First-principles data

WC run on ruthenium, under biaxial strain of -3.6% in the (11-20) plane finished: volume per atom = 12.9 Å³ per atom; vs experiment: unstrained Ru (P63/mmc): volume = 13.57 Å³/atom (diffraction)
PBE+D3(BJ) run on tin zirconium sulfide SnZrS4 in P-3m1 (remark: without LO-TO splitting) finished: highest-frequency Γ mode without LO–TO splitting = 354 cm⁻¹
PBE run on GeSb2SeTe3 in Imm2, P = 1 GPa finished: volume per atom = 31.2 Å³ per atom
PW91 run on InPt in Pm-3m finished: volume per atom = 18.2 Å³ per atom
PBEsol run on Ga6P5As in P-4m2, uniaxial [100] strain of -0.5% finished: cell parameter along the c axis = 16.44 Å, calculated density = 4.391 g/cm3, ⟨dNN⟩ = 2.361 Å, minimum distance from As to its nearest neighbors = 2.417 Å, longest As–neighbour distance in the first coordination sphere = 2.420 Å, average strain perpendicular to the loading direction = 0.108 %
PBE run on hafnium zirconium titanium silicide HfZr5Ti4Si6 in Amm2 finished: DOS within ~0.4 eV of EF = 0.598 states/eV per atom
HSE06@PBE run on rutile tin dioxide in P4_2/mnm finished: calculated lowest direct band-gap energy E_dir = 2.749 eV; vs experiment: band gap = 3.7 eV (rutile, 0 K)
MACE-MPA-0 (machine-learned potential) run on HgZn5S3Se3 in P3m1 finished: compression modulus = 58 GPa
PBE run on cubic zirconium oxysulfide (remark: doubtful: it includes the strain energy of another functional's geometry) finished: formation energy = -2.49 eV per atom
r²SCAN0 run on PbMg5S3Se3 in Cm finished: calculated lowest direct band-gap energy E_dir = 4.103 eV
RPBE+D3 run on Al2PAs in Cm (remark: doubtful: it includes the strain energy of another functional's geometry) finished: formation energy = -0.56 eV per atom
PBEsol run on ScZrRu3Ni3 in P-4m2, at 5 GPa finished: unit-cell edge length a = 3.808 Å, cell parameter along the c axis = 7.350 Å, calculated density = 9.588 g/cm3, ⟨dNN⟩ = 2.626 Å, minimum distance from Ru to its nearest neighbors = 2.618 Å, longest Ru–neighbour distance in the first coordination sphere = 2.693 Å
PBE0 run on Li2BiNbO6 in R3 finished: calculated energy gap = 3.61 eV
PET-OMAD-S (machine-learned potential) run on PbCdSTe in Pmmn (remark: without LO-TO splitting) finished: highest-frequency Γ mode without LO–TO splitting = 167 cm⁻¹
PBEsol run on tantalum manganese boride TaMnB4 in R3m finished: unit-cell edge length a = 2.995 Å, cell parameter along the c axis = 20.07 Å, calculated density = 8.915 g/cm3, ⟨dNN⟩ = 1.905 Å, minimum distance from B to its nearest neighbors = 1.729 Å, longest B–neighbour distance in the first coordination sphere = 2.035 Å
PET-OMat-S (machine-learned potential) run on Cd2STe in P3m1, under biaxial strain of +2% in the (0001) plane finished: volume per atom = 31.8 Å³ per atom